[r²SCAN0] Cs2CaMgAs2 in #115: calculated direct gap Eg,dir = 2.890 eV
[DD-RSH-CAM+SOC] ZrO2 in #137, under +3% shear between [100] and [001]: calculated direct gap Eg,dir = 6.892 eV [experimental value: ZrO2 (tetragonal, P42/nmc): smallest direct gap = 5.87 eV (film, nanostructure, 5 nm layers in Al2O3 nanolaminate, Al2O3 absorption subtracted, optical transmission and reflection)]
[evGW@r²SCAN] AgHfNbO5 in #15, same cell size and shape as AgHfVO5: calculated direct gap Eg,dir = 4.371 eV
[hybrid DFT (HSE06)] Sc2InAlN4 in #156: calculated direct gap Eg,dir = 2.860 eV
[DFT-PBEsol] SnGe5S2Te4 in #8: calculated direct gap Eg,dir = 0.332 eV
[SCAN+rVV10] Pb2HgS3 in #12: calculated direct gap Eg,dir = 1.120 eV
[GW (G₀W₀@PBE)] ZrSnO4 in #65, under an applied pressure of 4 GPa: calculated direct gap Eg,dir = 3.960 eV
[DD-r²SCANH] AgCd2InS4 in #121, -4.5% biaxial strain parallel to (001), zero out-of-plane strain: calculated direct gap Eg,dir = 2.340 eV
[DD-RSH-CAM] ZnSnF6 in #149: calculated direct gap Eg,dir = 10.84 eV
[mTASK] ordered Sc0.25Al0.75N in #156: calculated direct gap Eg,dir = 4.294 eV
[vdW-DF-cx] ordered In0.25Ga0.75P in #156, same cell size and shape as InGa3As4: calculated direct gap Eg,dir = 0.262 eV
[hybrid DFT (HSE06)] ZnSnO3 in #12: calculated direct gap Eg,dir = 3.374 eV [experimental value: ZnSnO3 (R-3): optical gap = 3.7 eV (at an unstated temperature, by optical absorption)]
[r²SCAN+D3(BJ)] RbLuTe2 in #166: calculated direct gap Eg,dir = 2.588 eV
[r²SCAN+rVV10] Sr2CAs2ClBr in #8, -1.5% [010] uniaxial strain: calculated direct gap Eg,dir = 1.581 eV
[DFT (r2SCAN)] Ca6S5Se in C2/m, -1% uniaxial strain along [100]: calculated direct gap Eg,dir = 3.320 eV
[DSH] BaZrO3 in I4/mcm, -3% biaxial strain in the (001) plane: calculated direct gap Eg,dir = 6.214 eV [experimental value: unstrained BaZrO3 (cubic perovskite, Pm-3m): smallest direct gap = 5.3 eV (Gamma-Gamma)]